Computed values

Crystal	Symmetry	Case	Theory	Remark	Result	experiment
Ba$_2$MnPt$_3$Sn$_4$	P-4m2	neutral Mn$_\text{Pt}$ (5-fold site), 30-atom simulation cell, with respect to the elemental phases	PET-OMat-S (machine-learned potential)	-	defect formation enthalpy ΔH$_f$ 1.90 eV	-
strontium carbonate	Ama2	-	PBEsol	-	VRH shear modulus G 18.08 GPa; Young's modulus E in the Hill approximation 47.86 GPa; Poisson's ratio (Voigt–Reuss–Hill average) 0.324; polycrystalline longitudinal elastic wave velocity v$_l$ 4.446 km s⁻¹; polycrystalline shear wave velocity 2.270 km s⁻¹	SrCO3 (Pnma): longitudinal speed of sound = 5.3 km/s (isotropic average from Brillouin elastic constants), transverse speed of sound = 2.8 km/s (isotropic average from Brillouin elastic constants); SrCO3 (strontianite (aragonite type), Pnma): shear modulus = 32 GPa (single crystal, 298 K, from single-crystal stiffnesses, Brillouin spectroscopy)
MgCdSSe(010) slab	Cm	6.3 Å thick film	PBEsol	-	E$_{vac}$ − E$_{VBM}$ 6.04 eV	-
Sc$_2$Ni$_2$Zn(010) slab	Immm	7.7 Å thick film	r2SCAN	-	surface formation energy 1.85 J m-2	-
W	Im-3m	Pt substituting for W, 1 in 32	r2SCAN	doubtful	ΔE$_{sub}$ 0.96 eV	-
Pt3Ag5	P4/mmm	(110) surface, 5.9 Å film	EAM (force field)	-	surface formation energy 1.41 J m-2	-
Mo$_4$S$_5$Se$_2$Te	-	sheet	PBEsol	doubtful	E$_{vac}$ − E$_{VBM}$ 5.34 eV	-
V$_3$Cr$_5$	Im-3m	neutral v$_\text{Cr}$ (next to 2 Cr and 6 V), in the chromium-rich limit, using a cell of 32 atoms	PBEsol	-	defect formation enthalpy ΔH$_f$ 3.19 eV	-
dicobalt germanide(100) slab	Pnma	7.4 Å thick film	PBEsol	-	average DOS within approximately ±0.2 eV of the Fermi level 1.273 states/eV per atom; DOS spin polarization near E$_F$ -60.55 %; highest spin moment of any atom 1.392 Bohr magnetons	-
Fe$_4$CoPt$_3$	I4/mmm	-	PET-OMat-S (machine-learned potential)	-	softest optical mode frequency at q = 0 (negative if unstable) 79.26 1/cm	-
Ag2Cr2TiSe6	P-31m	(10-10) surface, 10.8 Å film	PBEsol	doubtful: differences from other cells or methods may come from unequal k-meshes, smearings or other settings	DOS spin polarization near E$_F$ 97.68 %	-
HfRh$_2$Zn	Fm-3m	neutral H$_\text{i}$, 32-atom simulation cell, with respect to the elemental phases	PET-OMat-S (machine-learned potential)	-	defect formation enthalpy ΔH$_f$ 0.47 eV	-
Fr$_2$Se(110) slab	Fm-3m	8.9 Å thick film	r2SCAN	-	EA 1.66 eV	-
PtAl$_4$Si	P4/mmm	-	r2SCAN	-	a 4.243 Å; c lattice constant 5.793 Å	-
TaW$_2$MoSi$_8$	C2/m	-	r2SCAN	-	average DOS within approximately ±0.4 eV of the Fermi level 0.197 states/eV per atom	-
Ca$_2$RhPdSn$_4$	Amm2	-	HSEsol	-	average DOS within approximately ±0.4 eV of the Fermi level 0.316 states/eV per atom	-
HfPt$_3$S$_3$Se$_5$	Cm	-	rVV10	doubtful: it relaxed to a cell whose proportions differ from the given one's by over 8%	average DOS within approximately ±0.4 eV of the Fermi level 0.164 states/eV per atom	-
Ta6W5Mo	Immm	(010) surface, 6.8 Å film	PBEsol	-	mean NN distance 2.744 Å; z$_{max}$ − z$_{min}$ of the slab's atomic positions 4.471 Å; minimum interatomic distance 2.737 Å	-
In$_2$Ga$_2$N$_3$As(010) slab	Cm	8.5 Å thick film	PBEsol	-	surface formation energy 0.58 J m-2	-
α′-Ag3In	Pm-3m	-	r2SCAN	-	average DOS within approximately ±0.4 eV of the Fermi level 0.286 states/eV per atom	-
TaNbCrRu(110) slab	P4mm	10.9 Å thick film	LDA	-	average DOS within approximately ±0.2 eV of the Fermi level 1.016 states/eV per atom	-
Mn3Ge	Pm-3m	Au substituting for Ge, 1 in 8	r2SCAN	doubtful	ΔE$_{sub}$ 0.18 eV	-
Zn$_6$SSe$_5$	Pmm2	-	HSE06	-	computed largest eigenvalue gap in the neighborhood of the Fermi level 2.401 eV; computed energy gap between occupied and unoccupied states 2.401 eV	-
Al5PSb4	Cm	Ge substituting for P, 1 in 5	HSE06	doubtful: it includes the strain energy of another functional's geometry	ΔE$_{sub}$ 1.94 eV	-
Cu$_4$GaGe	C2/m	-	PBEsol	-	average DOS within approximately ±0.4 eV of the Fermi level 0.228 states/eV per atom	-
CuGe$_2$P$_3$(010) slab	Imm2	11.3 Å thick film	r2SCAN	-	average DOS within approximately ±0.2 eV of the Fermi level 0.145 states/eV per atom	-
La$_3$RhAu(110) slab	Cmcm	11.7 Å thick film	PET-MAD-S 1.6 (machine-learned potential)	-	surface formation energy 0.97 J m-2	-
Zn$_4$SnGeSi$_2$As$_8$	P1	-	r2SCAN	-	average DOS within approximately ±0.4 eV of the Fermi level 0.082 states/eV per atom; ΔH$_{mix}$ relative to Zn$_2$GeSiAs$_4$ (P1) and Zn$_2$SnSiAs$_4$ (P1) 11.52 meV atom⁻¹	-
FeCr$_2$Se$_4$	C2/m	-	PBEsol+SOC	-	average DOS within approximately ±0.2 eV of the Fermi level 0.815 states/eV per atom; highest spin moment of any atom 2.993 Bohr magnetons; largest orbital moment magnitude on any atom 0.130 Bohr magnetons	ordered moment = 3.4 μB (monoclinic, for Fe, neutron diffraction)
ordered In$_{0.8}$Ga$_{0.2}$Te(010) slab	Immm	12.3 Å thick film	HISS	doubtful	average DOS within approximately ±0.2 eV of the Fermi level 0.257 states/eV per atom	-
YGaN$_2$(11-20) slab	P3m1	5.3 Å thick film	r2SCAN	-	surface formation energy 1.07 J m-2	-
IrSiTe(100) slab	P2$_1$/c	17.3 Å thick film	PBEsol	-	EA 4.72 eV	-